DFT results

Cd2SSe, sheet by WC (remark: doubtful) => VBM depth below vacuum 4.74 eV
NaRuS2 (No. 164) by LDA (remark: without LO-TO splitting) => maximum zone-center phonon frequency (no LO-TO splitting) 323 cm⁻¹
ZnGa2S4 (zinc thiogallate) (No. 164), lattice fixed to that of ZnIn2S4 by HSE06+D3 => electron effective mass m* 0.25 m_e
EuCuTeF (No. 129) by HSE06 => net spin moment 1.75 μB per atom
tetragonal perovskite barium titanate by GW (G0W0 from PBE) => theoretical band gap 3.33 eV [experimental value: band gap = 3.2 eV (tetragonal)]
TiIrCo4 (F-43m), +2.4% uniaxial strain along [001], other dimensions held by PBEsol => density of electronic states g(E) within roughly 0.2 eV on either side of the Fermi level 1.241 states/eV per atom, spin polarization near the Fermi level -61.16 %, largest local magnetic moment (spin contribution) 1.492 μB, strain energy per atom 6.881 meV atom⁻¹, σ_uniaxial (tensile > 0) 8.242 GPa
HgS (mercury sulfide) (No. 156) by r2SCAN => ρ 7.413 g/cm³, average nearest-neighbor distance ⟨d_NN⟩ 2.566 Å, unit-cell edge length a 4.193 Å, length of lattice vector c 27.38 Å, mean distance between the mercury site and the 4 closest atoms 2.567 Å [experimental value: HgS (trigonal, red, P3121): density = 8.1 g/cm³ (293 K)]
Ti5VSn2O2 (No. 38), 3 GPa by r2SCAN => unit-cell edge length a 8.157 Å, cell length b 3.110 Å, length of lattice vector c 11.37 Å, ρ 6.445 g/cm³, average nearest-neighbor distance ⟨d_NN⟩ 2.213 Å, minimum first-shell distance around O 2.056 Å
MnNi2Li (No. 225) by MS-B86bl => net spin moment 1.13 μB per atom
In3AlSb4 (Pc) by PET-OMat-S (machine-learned potential) => ΔE relative to the I-42m configuration 2.995 meV atom⁻¹
C4H5NO4S (No. 2) by HISS => theoretical band gap 5.40 eV
Ti5Si (No. 65), 5 GPa by PBEsol+DMFT => long-time d-shell moment in the paramagnet (maximum over sites) 0.200 μB, maximum instantaneous local moment of a d shell 1.673 μB, mass enhancement factor 1.215
rock-salt NbC (Fm-3m) by r2SCAN => second-order elastic constant C44 176.6 GPa, VRH Poisson's ratio 0.228, longitudinal wave velocity of the polycrystalline aggregate 8.781 km s⁻¹, polycrystalline transverse sound velocity 5.213 km s⁻¹, Debye temperature from elastic constants 762.5 K [experimental value: C44 = 150 GPa (rock salt, single crystal), Poisson's ratio = 0.21 (fcc), Debye temperature = 761 K (calorimetric, per gram-atom basis, average or preferred value, low-temperature heat capacity)]
Pt4AgPdSi2 (No. 8) by HSE12s+SOC => density of electronic states g(E) within roughly 0.2 eV on either side of the Fermi level 0.279 states/eV per atom
ScRuNiGe2 (No. 119) by PBEsol => enthalpy of formation -0.57 eV/atom
Sr2RhPt3Si4 (P-4m2) by r2SCAN+rVV10 => volume per atom 17.8 Å³ per atom
Ta5W2 (No. 166) by rev-vdW-DF2 => density of electronic states g(E) within roughly 0.2 eV on either side of the Fermi level 0.972 states/eV per atom
6H-zinc sulfide (No. 186), uniaxially strained by +1.5% along [11-20] by r2SCAN => hole conductivity effective mass (directional harmonic mean) 0.443 m_e, strain energy per atom 1.265 meV atom⁻¹, σ_uniaxial (tensile > 0) 1.478 GPa [experimental value: unstrained ZnS (phase not stated): hole mass = 0.58 m_e]
Mg3MnO4 (No. 47) by PBEsol => bulk modulus K 162 GPa
RuIr (No. 164) by vdW-DF => average Fermi velocity 4.805 10⁵ m/s
CO (carbon monoxide) (No. 225) by rev-vdW-DF2 => theoretical band gap 0.00 eV
MoPdSe4 (No. 14) by mBEEF => density of electronic states g(E) within roughly 0.4 eV on either side of the Fermi level 0.565 states/eV per atom
chalcopyrite silver gallium selenide, sheared by +3.38% between the [001] and [110] axes by r2SCAN (remark: doubtful: two programs disagree under PBEsol) => Im(ñ) at 589 nm 0.355
C14H12N2S4 (P-1) by r2SCAN+D4 => enthalpy of formation -0.01 eV/atom
AgAl2S4 (P-42m), +1.5% biaxial strain in the (001) plane by PBEsol => volume per atom 21.6 Å³ per atom
Pb2Bi2S5 (No. 156), ordering with P3m1 symmetry, 21% of pairs unlike by HSE06 (remark: doubtful: it includes the strain energy of another functional's geometry) => energy relative to the P-3m1 ordering with 29% unlike pairs 86.14 meV atom⁻¹
Sc2Ni3 (No. 64) by OFR2 => density of electronic states g(E) within roughly 0.2 eV on either side of the Fermi level 0.721 states/eV per atom
Ru11Si5 (No. 221) by PBEsol => lowest zone-center optical phonon frequency (negative if imaginary) -34.66 cm⁻¹
C2F6Hg2O6S2 (No. 2), 1.5 GPa by r2SCAN+D3(BJ) => volume per atom 13.3 Å³ per atom [experimental value: C2F6Hg2O6S2 (P-1) at ambient pressure: volume = 15.53 Å³/atom (diffraction)]
SeO2 (selenium dioxide) (No. 4) by GW (G0W0 from HSE06) => theoretical minimum vertical band gap 5.585 eV
VMnFeAl (No. 216) by r2SCAN (remark: doubtful) => theoretical band gap 0.00 eV
CsRbNaAs (No. 186), 2 GPa by PET-OMAD-S (machine-learned potential) => volume per atom 32.8 Å³ per atom